Simulation summary

Formula & Symmetry & System & Method & Remark & Highest-frequency Γ mode without LO–TO splitting [cm^-1] & lab value \\
\hline
NaTl-type ZnLi & Fd$\bar{3}$m & - & DFT (r2SCAN) & without LO-TO splitting & 406 & - \\
Zn$_2$Cd$_2$S$_3$Se & P3m1 & - & DFT (PBEsol) & without LO-TO splitting & 331 & - \\
NbRuBa$_2$O$_6$ & P4/mmm & - & SevenNet-l3i5 (machine-learned potential) & without LO-TO splitting & 660 & - \\
t-Se & - & - & DFT (r2SCAN) & doubtful: it relaxed to a cell whose proportions differ from the given one's by over 8%; without LO-TO splitting & 243 & highest zone-centre phonon 233 cm⁻¹ (trigonal, vibrational spectroscopy) \\
wurtzite MgO & P63mc & at 1.5 GPa & DFT (PBEsol) & without LO-TO splitting & 545 & MgO (rocksalt, Fm-3m) at ambient pressure: highest zone-centre phonon 401 cm⁻¹ (powder, IR absorption) \\
gamma-P$_3$N$_5$ & Imm2 & under biaxial strain of -1.2% in the (001) plane & DFT (LDA) & without LO-TO splitting & 1185 & - \\
RbO4Cl & F-43m & on the lattice of CsO4Cl & DFT (PBE) & without LO-TO splitting & 1008 & - \\
S & P3$_2$21 & under biaxial strain of -0.75% in the (0001) plane & PBEsol+D3 & without LO-TO splitting & 489 & unstrained S (Fddd): highest zone-centre phonon 477 cm⁻¹ (the highest of the modes with A_g symmetry, below 20 K, by vibrational spectroscopy) \\
AuHf$_2$ & I4/mmm & - & optB88-vdW & without LO-TO splitting & 160 & - \\
barium calcium titanium oxide BaCaTi2O6 & P-6m2 & - & MACE-MPA-0 (machine-learned potential) & without LO-TO splitting & 687 & - \\
lonsdaleite (C) & P63/mmc & - & PET-MAD-S 1.6 (machine-learned potential) & without LO-TO splitting & 1268 & C (diamond, Fd-3m): highest zone-centre phonon 1332 cm⁻¹ (single crystal, T2g, Raman) \\
Ga$_2$MgGeN$_4$ & Pmm2 & under biaxial strain of -2% in the (001) plane & PET-MAD-S 1.6 (machine-learned potential) & without LO-TO splitting & 790 & - \\
Pb2TiNbO6 & P4/mmm & - & MACE-MPA-0 (machine-learned potential) & without LO-TO splitting & 455 & - \\
Bi2Te3 & R-3m & - & PET-OMat-S+D3(BJ) (machine-learned potential) & without LO-TO splitting & 145 & highest zone-centre phonon 137.6 cm⁻¹ (4 K, Raman scattering) \\
CrAgS$_2$ & R3m & - & PET-OMat-S (machine-learned potential) & without LO-TO splitting & 365 & - \\
Al$_2$GaSb$_3$ & I$\bar{4}$m2 & uniaxial strain ∥ [001]: +1%, transverse dimensions constant & DFT (PBEsol) & without LO-TO splitting & 331 & - \\
InSc$_3$N$_4$ & Pm$\bar{3}$m & 15 GPa & MACE-MPA-0 (machine-learned potential) & without LO-TO splitting & 548 & - \\
MoWSe$_2$Te$_2$ & P3m1 & -1.6% axial strain in the [1$\bar{1}$00] direction & MACE-MPA-0+D3(BJ) (machine-learned potential) & without LO-TO splitting & 311 & - \\
Ba$_2$O$_3$ & I4$_1$md & - & DFT (PBE) & without LO-TO splitting & 861 & - \\
Cd2AlO4 & Fd-3m & - & PET-OMat-S (machine-learned potential) & without LO-TO splitting & 620 & - \\
rock-salt ZrN & - & - & DFT (PBE) & without LO-TO splitting & 476 & - \\
KS3Cl & R3m & - & MACE-MPA-0 (machine-learned potential) & without LO-TO splitting & 475 & - \\
Ge2SSe & P4/nmm & - & PET-MAD-S 1.6 (machine-learned potential) & without LO-TO splitting & 281 & - \\
anatase TiO2 & I41/amd & - & PET-OMat-S (machine-learned potential) & without LO-TO splitting & 606 & highest zone-centre phonon 639 cm⁻¹ (anatase, powder, Raman) \\
CaPd2Si2 & I4/mmm & - & DFT (PBE) & without LO-TO splitting & 366 & - \\
WTe$_2$ & R3m & - & rVV10 & without LO-TO splitting & 228 & - \\
InBPSb & R3m & 1.5 GPa & MACE-MPA-0 (machine-learned potential) & without LO-TO splitting & 538 & - \\
MoW & Cmmm & under biaxial strain of -2% in the (100) plane & EAM (force field) & without LO-TO splitting & 275 & - \\
Co2RuSi & Fm-3m & - & PET-OMat-S (machine-learned potential) & without LO-TO splitting & 256 & - \\
Hg$_2$SSe & P3m1 & uniaxial strain ∥ [0001]: +2%, transverse dimensions constant & DFT (PBEsol) & without LO-TO splitting & 235 & - \\
Y2ScBiO6 & R3 & - & SevenNet-0 (machine-learned potential) & without LO-TO splitting & 557 & - \\
trigonal Te & - & +0.75% axial strain in the [11$\bar{2}$0] direction & PBE+D3(BJ) & without LO-TO splitting & 126 & unstrained Te (P3221): highest zone-centre phonon 141 cm⁻¹ (Raman at room temperature) \\